First-principles data

ordered Ta0.5Nb0.5P (Pmm2)
functional: MACE-MPA-0 (machine-learned potential)
Hill shear modulus: 120.4 GPa
isotropic Young's modulus in the Voigt–Reuss–Hill (VRH) scheme: 303.5 GPa

ordered Ga0.5Al0.5Sb (Cm)
functional: DFT (PBE)
Hill shear modulus: 28.59 GPa
isotropic Young's modulus in the Voigt–Reuss–Hill (VRH) scheme: 71.28 GPa
polycrystalline Poisson's ratio ν (Hill average): 0.246
longitudinal wave speed c_L in a polycrystal: 4.252 km s⁻¹
isotropic aggregate V_S: 2.467 km s⁻¹
Debye temperature from elastic constants: 262.1 K

ZnSnPAs (R3m)
functional: PET-OMAD-S (machine-learned potential)
Hill shear modulus: 28.03 GPa
isotropic Young's modulus in the Voigt–Reuss–Hill (VRH) scheme: 73.10 GPa
elastic tensor component C11: 107.5 GPa
elastic tensor component C12: 50.24 GPa
elastic tensor component C13: 34.48 GPa
elastic tensor component C33: 106.6 GPa

BaSrTiSnO6 (F-43m)
functional: SevenNet-l3i5 (machine-learned potential)
Hill shear modulus: 89.84 GPa
isotropic Young's modulus in the Voigt–Reuss–Hill (VRH) scheme: 225.2 GPa
maximum zone-centre phonon frequency ω_max of the modelled cell: 767.9 cm⁻¹
polycrystalline Poisson's ratio ν (Hill average): 0.253
longitudinal wave speed c_L in a polycrystal: 6.731 km s⁻¹
isotropic aggregate V_S: 3.869 km s⁻¹

ordered NbMoSe1.5S1.5 (Pm)
functional: PET-OMat-S (machine-learned potential)
Hill shear modulus: 43.45 GPa
isotropic Young's modulus in the Voigt–Reuss–Hill (VRH) scheme: 108.8 GPa
maximum zone-centre phonon frequency ω_max of the modelled cell: 407.6 cm⁻¹
energy of mixing ΔE_mix (reference states: NbMoSe3 and NbMoS3, both in space group P21/m): 11.38 meV/atom
polycrystalline Poisson's ratio ν (Hill average): 0.252
longitudinal wave speed c_L in a polycrystal: 4.574 km s⁻¹

CuGaSSe (Cc)
functional: PET-OMAD-S (machine-learned potential)
Hill shear modulus: 30.12 GPa
isotropic Young's modulus in the Voigt–Reuss–Hill (VRH) scheme: 79.62 GPa
polycrystalline Poisson's ratio ν (Hill average): 0.322
longitudinal wave speed c_L in a polycrystal: 4.730 km s⁻¹
isotropic aggregate V_S: 2.425 km s⁻¹
Debye temperature from elastic constants: 298.9 K

ordered CdSe0.25S0.75 (Pm-3m)
functional: MACE-MPA-0 (machine-learned potential)
Hill shear modulus: 30.20 GPa
isotropic Young's modulus in the Voigt–Reuss–Hill (VRH) scheme: 78.90 GPa
energy of mixing ΔE_mix (reference states: CdS and CdSe, both in space group Fm-3m): 6.391 meV/atom
polycrystalline Poisson's ratio ν (Hill average): 0.306
longitudinal wave speed c_L in a polycrystal: 4.242 km s⁻¹
isotropic aggregate V_S: 2.242 km s⁻¹

ordered SnS1.5Te0.25Se0.25 (R3m)
functional: PET-OMAD-S+D3(BJ) (machine-learned potential)
Hill shear modulus: 26.97 GPa
isotropic Young's modulus in the Voigt–Reuss–Hill (VRH) scheme: 66.45 GPa
maximum zone-centre phonon frequency ω_max of the modelled cell: 306.0 cm⁻¹
energy of mixing ΔE_mix (reference states: Sn2S3Se and Sn2S3Te, both in space group R-3m): 1.887 meV/atom
polycrystalline Poisson's ratio ν (Hill average): 0.232
longitudinal wave speed c_L in a polycrystal: 3.841 km s⁻¹

Ba2SrZr2SnO9 (P3m1)
functional: rigid-ion Morse (force field)
Hill shear modulus: 97.09 GPa
isotropic Young's modulus in the Voigt–Reuss–Hill (VRH) scheme: 244.7 GPa
maximum zone-centre phonon frequency ω_max of the modelled cell: 913.7 cm⁻¹
energy of mixing ΔE_mix (reference states: Ba2SrZr3O9 and Ba2SrSn3O9, both in space group P-3m1): -0.245 meV/atom

ordered Cd0.75Zn0.25Te0.25Se0.75 (Amm2)
functional: PET-OMAD-S+D3(BJ) (machine-learned potential)
Hill shear modulus: 16.08 GPa
isotropic Young's modulus in the Voigt–Reuss–Hill (VRH) scheme: 43.99 GPa
maximum zone-centre phonon frequency ω_max of the modelled cell: 212.0 cm⁻¹
energy of mixing ΔE_mix (reference states: Cd3ZnTe4 and Cd3ZnSe4, both in space group Amm2): -1.991 meV/atom
polycrystalline Poisson's ratio ν (Hill average): 0.368
longitudinal wave speed c_L in a polycrystal: 3.622 km s⁻¹

ordered InAs0.5P0.25Sb0.25 (P-42m)
functional: PET-MAD-S 1.6 (machine-learned potential)
Hill shear modulus: 23.69 GPa
isotropic Young's modulus in the Voigt–Reuss–Hill (VRH) scheme: 62.02 GPa
maximum zone-centre phonon frequency ω_max of the modelled cell: 284.2 cm⁻¹
energy of mixing ΔE_mix (reference states: In4P3Sb and In4As3Sb, both in space group P-43m): 0.441 meV/atom
polycrystalline Poisson's ratio ν (Hill average): 0.309
empirical Vickers hardness estimate: 3.577 GPa

ordered In0.6Ga0.2Al0.2P0.4As0.6 (Cm)
functional: PET-OMAD-S (machine-learned potential)
Hill shear modulus: 30.52 GPa
isotropic Young's modulus in the Voigt–Reuss–Hill (VRH) scheme: 78.70 GPa
maximum zone-centre phonon frequency ω_max of the modelled cell: 380.0 cm⁻¹
energy of mixing ΔE_mix (reference states: In4AlP2As3 and Ga4AlP2As3, both in space group Cm): 5.694 meV/atom
polycrystalline Poisson's ratio ν (Hill average): 0.289
empirical Vickers hardness estimate: 4.609 GPa

Sc3AlO6 (R3)
functional: SevenNet-0+D3(BJ) (machine-learned potential)
Hill shear modulus: 85.56 GPa
isotropic Young's modulus in the Voigt–Reuss–Hill (VRH) scheme: 223.0 GPa
elastic tensor component C11: 326.0 GPa
elastic tensor component C12: 158.0 GPa
elastic tensor component C13: 123.9 GPa
elastic tensor component C33: 255.3 GPa

Al10InMg (C2/m)
functional: MACE-MPA-0 (machine-learned potential)
Hill shear modulus: 22.45 GPa
isotropic Young's modulus in the Voigt–Reuss–Hill (VRH) scheme: 61.00 GPa
maximum zone-centre phonon frequency ω_max of the modelled cell: 282.4 cm⁻¹
energy of mixing ΔE_mix (reference states: InAl5 and MgAl5, both in space group P2/m): -8.995 meV/atom

NbTiCN (P4/mmm)
functional: PET-MAD-S 1.6 (machine-learned potential)
Hill shear modulus: 163.0 GPa
isotropic Young's modulus in the Voigt–Reuss–Hill (VRH) scheme: 402.5 GPa
elastic tensor component C11: 451.0 GPa
elastic tensor component C12: 193.1 GPa
elastic tensor component C13: 100.1 GPa
elastic tensor component C33: 586.7 GPa
measured: NbTiCN (alloy, Fm-3m): Young's modulus = 460 GPa (sound velocity)

SnGeSi4 (P3m1)
functional: PET-OMat-S (machine-learned potential)
Hill shear modulus: 45.41 GPa
isotropic Young's modulus in the Voigt–Reuss–Hill (VRH) scheme: 111.6 GPa
elastic tensor component C11: 133.4 GPa
elastic tensor component C12: 37.19 GPa
elastic tensor component C13: 32.24 GPa
elastic tensor component C33: 147.4 GPa

AlGa3As4 (Pm-3m)
functional: PET-MAD-S 1.6 (machine-learned potential)
Hill shear modulus: 38.37 GPa
isotropic Young's modulus in the Voigt–Reuss–Hill (VRH) scheme: 99.79 GPa
energy of mixing ΔE_mix (reference states: AlAs and GaAs, both in space group Fm-3m): 1.382 meV/atom

InNb3N4 (Pm-3m)
functional: PET-OMAD-S (machine-learned potential)
Hill shear modulus: 83.27 GPa
isotropic Young's modulus in the Voigt–Reuss–Hill (VRH) scheme: 223.6 GPa
maximum zone-centre phonon frequency ω_max of the modelled cell: 514.1 cm⁻¹

Ag3Ca3P2As (P-62m)
functional: PET-MAD-S 1.6 (machine-learned potential)
Hill shear modulus: 41.73 GPa
isotropic Young's modulus in the Voigt–Reuss–Hill (VRH) scheme: 104.1 GPa
elastic tensor component C11: 119.6 GPa
elastic tensor component C12: 39.67 GPa
elastic tensor component C13: 43.42 GPa
elastic tensor component C33: 128.1 GPa

ordered W0.5Mo0.5Si2 (C2/m)
functional: PET-OMat-S (machine-learned potential)
Hill shear modulus: 160.3 GPa
isotropic Young's modulus in the Voigt–Reuss–Hill (VRH) scheme: 382.9 GPa

ZnRbCl3 (P63/mmc)
functional: MACE-MPA-0+D3(BJ) (machine-learned potential)
Hill shear modulus: 6.58 GPa
isotropic Young's modulus in the Voigt–Reuss–Hill (VRH) scheme: 17.90 GPa
elastic tensor component C11: 36.52 GPa
elastic tensor component C12: 14.94 GPa
elastic tensor component C13: 8.27 GPa
elastic tensor component C33: 58.24 GPa

Sn6W2Mo (C222)
functional: DFT (PBE)
Hill shear modulus: 68.41 GPa
isotropic Young's modulus in the Voigt–Reuss–Hill (VRH) scheme: 174.3 GPa
maximum zone-centre phonon frequency ω_max of the modelled cell: 205.2 cm⁻¹
energy of mixing ΔE_mix (reference states: MoSn2 and WSn2, both in space group P6222): -2.833 meV/atom
polycrystalline Poisson's ratio ν (Hill average): 0.274
longitudinal wave speed c_L in a polycrystal: 4.489 km s⁻¹

Ge7Si5 (C2)
functional: DFT (PBEsol)
Hill shear modulus: 55.60 GPa
isotropic Young's modulus in the Voigt–Reuss–Hill (VRH) scheme: 135.1 GPa
polycrystalline Poisson's ratio ν (Hill average): 0.215
empirical Vickers hardness estimate: 8.396 GPa

Hf4Ca3SnO12 (Im-3)
functional: SevenNet-l3i5 (machine-learned potential)
Hill shear modulus: 83.29 GPa
isotropic Young's modulus in the Voigt–Reuss–Hill (VRH) scheme: 214.3 GPa
elastic tensor component C11: 287.1 GPa
elastic tensor component C12: 107.1 GPa
elastic tensor component C44: 79.10 GPa
maximum zone-centre phonon frequency ω_max of the modelled cell: 739.8 cm⁻¹

ordered In0.75Ga0.25Sb0.5P0.5 (Cmm2)
functional: PET-MAD-S 1.6 (machine-learned potential)
Hill shear modulus: 26.52 GPa
isotropic Young's modulus in the Voigt–Reuss–Hill (VRH) scheme: 68.36 GPa
maximum zone-centre phonon frequency ω_max of the modelled cell: 290.6 cm⁻¹
energy of mixing ΔE_mix (reference states: In3GaP4 and In3GaSb4, both in space group P-43m): 59.12 meV/atom
polycrystalline Poisson's ratio ν (Hill average): 0.289
empirical Vickers hardness estimate: 4.004 GPa

YSc4GaN6 (P2/m)
functional: DFT (PBEsol)
Hill shear modulus: 130.5 GPa
isotropic Young's modulus in the Voigt–Reuss–Hill (VRH) scheme: 321.3 GPa
polycrystalline Poisson's ratio ν (Hill average): 0.231

ordered W0.75Mo0.25STe0.75Se0.25 (Pm)
functional: MACE-MPA-0+D3(BJ) (machine-learned potential)
Hill shear modulus: 36.39 GPa
isotropic Young's modulus in the Voigt–Reuss–Hill (VRH) scheme: 90.85 GPa
maximum zone-centre phonon frequency ω_max of the modelled cell: 389.8 cm⁻¹
polycrystalline Poisson's ratio ν (Hill average): 0.248

ordered Si0.875Ge0.125 (P-43m)
functional: DFT-LDA
Hill shear modulus: 64.97 GPa
isotropic Young's modulus in the Voigt–Reuss–Hill (VRH) scheme: 158.4 GPa
mixing enthalpy (reference states: Si and Ge, both in space group Fd-3m): 4.816 meV/atom
polycrystalline Poisson's ratio ν (Hill average): 0.219
empirical Vickers hardness estimate: 9.810 GPa
longitudinal wave speed c_L in a polycrystal: 8.005 km s⁻¹

In2SbAs (P-4m2)
functional: optB88-vdW
remark: doubtful: the k-mesh, or the interpolation on it, may be too coarse
Hill shear modulus: 17.70 GPa
isotropic Young's modulus in the Voigt–Reuss–Hill (VRH) scheme: 46.62 GPa
polycrystalline Poisson's ratio ν (Hill average): 0.317
longitudinal wave speed c_L in a polycrystal: 3.523 km s⁻¹
isotropic aggregate V_S: 1.825 km s⁻¹
Debye temperature from elastic constants: 189.1 K

TiMoN2O2 (C2/m)
functional: DFT (PBEsol)
Hill shear modulus: 66.50 GPa
isotropic Young's modulus in the Voigt–Reuss–Hill (VRH) scheme: 178.2 GPa
polycrystalline Poisson's ratio ν (Hill average): 0.339
longitudinal wave speed c_L in a polycrystal: 7.755 km s⁻¹
isotropic aggregate V_S: 3.823 km s⁻¹

ordered Ge0.5Si0.5O2 (P21/c)
functional: rigid-ion Morse (force field)
Hill shear modulus: 152.8 GPa
isotropic Young's modulus in the Voigt–Reuss–Hill (VRH) scheme: 390.1 GPa

HfSc3N4 (Pm-3m)
functional: DFT (PBEsol)
Hill shear modulus: 183.8 GPa
isotropic Young's modulus in the Voigt–Reuss–Hill (VRH) scheme: 437.7 GPa
maximum zone-centre phonon frequency ω_max of the modelled cell: 538.0 cm⁻¹
energy of mixing ΔE_mix (reference states: HfN and ScN, both in space group Fm-3m): -77.02 meV/atom
polycrystalline Poisson's ratio ν (Hill average): 0.190
longitudinal wave speed c_L in a polycrystal: 8.359 km s⁻¹